formula & space group & system & method & remark & highest zone-center phonon [cm-1] & measured \\
\hline
Al$_{2}$Ga$_{3}$AsSb$_{4}$ & R3m, rhombohedral & uniaxial [0001] strain of -1.6% & DFT (r2SCAN) & without LO-TO splitting & 338 & - \\
Cd$_{3}$Zn$_{2}$Al intermetallic & Cmmm, orthorhombic & - & HSE03 & without LO-TO splitting & 186 & - \\
PdPt$_{5}$Ag$_{2}$ intermetallic & Immm, orthorhombic & - & DFT (r2SCAN) & without LO-TO splitting & 214 & - \\
barium thallium tantalum oxide (Ba$_{2}$TlTaO$_{6}$) & Fm$\bar{3}$m, cubic & uniaxial [001] strain of +1.6% & hybrid DFT (HSE06) & without LO-TO splitting & 818 & - \\
ZnMoO4 & P2/c & -1.5% uniaxial strain along [001] & MACE-MPA-0 (machine-learned potential) & without LO-TO splitting & 818 & unstrained ZnMoO4 (P2/c): highest zone-centre phonon 878 cm⁻¹ (powder, FT-Raman) \\
NiCu$_{2}$ intermetallic & P$\bar{3}$m1, trigonal & uniaxial [11$\bar{2}$0] strain of +2.25% & DFT (LDA) & without LO-TO splitting & 274 & - \\
A15 trivanadium silicide & - & uniaxial [111] strain of -0.8% & DFT (PBEsol) & without LO-TO splitting & 357 & - \\
LiTaIrAl intermetallic & F$\bar{4}$3m, cubic & under 12 GPa & DFT (r2SCAN) & without LO-TO splitting & 489 & - \\